compound  space group  case  experimental value  method  remark  result
cubic ruthenium ditelluride  -  -  band gap 0.39 eV (single crystal, optical absorption)  PBE0@PBE  doubtful: the step to a band edge, which was taken from another method's bands, may not hold here  calculated bandgap energy 1.38 eV
TiPd2Ag  Pmmn  (100) surface, 4.6 Å film  -  MACE-MPA-0 (machine-learned potential)  -  surface formation energy 1.15 J m⁻²
Sc2CO  R-3m  (10-10) surface, 3.7 Å film  -  r2SCAN  -  avg. NN distance rNN 2.093 Å; film thickness (nucleus to nucleus) 4.352 Å; shortest interatomic distance d_min 2.013 Å
wurtzite copper(I) iodide  -  -  CuI (F-43m): band gap 3.0 eV (approximate)  PBE+D3  -  calculated smallest direct gap 1.593 eV
GaAl5N6  R3, No. 146  Mg_Al (site 3 of 3), 1 in 20  -  SevenNet-l3i5 (machine-learned potential)  -  substitution energy 2.64 eV
Au2AgPd(11-20) surface  P-6m2, No. 187  5.8 Å film  -  r2SCAN  -  work function 4.65 eV
Li3PSe2S2  Fmm2, No. 42  -  -  PET-OMat-S+D3(BJ) (machine-learned potential)  -  V/N 20.1 Å³/atom
Hf3ZrSi4Se4  I4mm, No. 107  -  -  PET-OMAD-S+D3(BJ) (machine-learned potential)  -  V/N 17.0 Å³/atom
t-zirconia  -  -  volume 11.13 Å³/atom (diffraction)  rigid-ion Morse (force field)  doubtful: this method may have relaxed the cell to another structure than the given one  V/N 11.0 Å³/atom
lead iron tantalate (Pb2FeTaO6)  Fm-3m, No. 225  -  Pb2FeTaO6 (alloy, R3m): ordered moment 3.08 μB (for Fe, 10 K, neutron powder diffraction)  PBEsol  not the ground state  maximum site-projected spin moment 3.794 μ_B
sapphire (alumina)  -  N_O, 1 in 24  -  PBE  -  total spin moment ms of the cell 1 μ_B; maximum site-projected spin moment 0.548 μ_B
A15 niobium-germanium  Pm-3n, No. 223  neutral C_i, 32-atom cell  -  PBEsol  doubtful  density of states N(E) averaged over approximately EF ± 0.4 eV 0.822 states/eV per atom
Hf2Ti3CN4  R-3m, No. 166  neutral V_Ti (site 2 of 2), 40-atom cell, from the pure elements  -  r2SCAN  -  E_form 3.53 eV
gallium antimonide (GaSb)  -  (110) surface, 4.3 Å film  ionisation energy 4.76 eV (single crystal, (110) face, photoelectric threshold)  PBEsol  -  IP 4.83 eV
ScTaRuFe  P4mm, No. 99  -  -  PBEsol  -  formation enthalpy -0.41 eV atom⁻¹
GaAlN2  P3m1, No. 156  neutral Ga_i, 32-atom cell  -  PBE  -  calculated largest energy gap near the Fermi level 1.150 eV; calculated HOMO-LUMO gap 0.000 eV
In2Al3As5  Imm2, No. 44  -  -  r2SCAN  -  calculated largest energy gap near the Fermi level 1.467 eV; calculated HOMO-LUMO gap 1.467 eV
VSnH(11-20) surface  P-6m2, No. 187  4.9 Å film  -  PBEsol  -  surface formation energy 1.37 J m⁻²
4H hexagonal silver(0001) surface  -  12.1 Å film  -  WC  -  density of states N(E) averaged over approximately EF ± 0.2 eV 0.289 states/eV per atom
HgCd2S2Se  P3m1, No. 156  -  -  PET-OMat-S (machine-learned potential)  -  formation enthalpy -0.48 eV atom⁻¹
SnHfS3  Pnma  (010) surface, 5.5 Å film  -  LDA  -  IP 5.91 eV
Sc4FeCo3Rh4  P2/m, No. 10  -  -  PBE  -  V/N 15.2 Å³/atom
PbFe2ZrO6  R3, No. 146  neutral V_Fe (site 2 of 2), 30-atom cell  -  PBE  not the ground state  mean radial shift ⟨Δr⟩ of the defect's first neighbours (negative if inward) 0.407 Å; max. displacement of host atoms 0.451 Å
Sn3SSe5  Cm, No. 8  sheet, 1 layer  -  PBE+D3(BJ)  doubtful  IP 5.94 eV
BaPtSb(11-20) surface  P-6m2, No. 187  4.5 Å film  -  PBEsol  -  surface formation energy 0.67 J m⁻²
LuNi2Ge2(100) surface  I4/mmm, No. 139  8.1 Å film  -  PBE  -  work function 4.33 eV
W2CrMoO12  Imm2, No. 44  -  -  PBEsol  doubtful  mh* (harmonic average over directions) 0.683 m_0
Sn4GeS3Te2(010) surface  R3m, No. 160  4.2 Å film  -  PBEsol  -  surface formation energy 0.21 J m⁻²
CoNiGe2  Pmc2_1, No. 26  under +2% of biaxial strain in the (100) plane (on the ordered crystal's own axes)  -  PBE  -  length of lattice vector a 3.316 Å; lattice parameter b 6.062 Å; c-axis lattice parameter 5.405 Å
Be10HfZr  P6/mmm  -  -  PET-OMAD-S (machine-learned potential)  -  B0 113 GPa
TiMoSe4  P-6m2, No. 187  As_Se (next to 3 Mo), 25% As  -  LDA  -  density of states N(E) averaged over approximately EF ± 0.4 eV 0.669 states/eV per atom
SnGe  F-43m, No. 216  neutral V_Sn, 32-atom cell, Sn-rich  -  revPBE  -  E_form 2.63 eV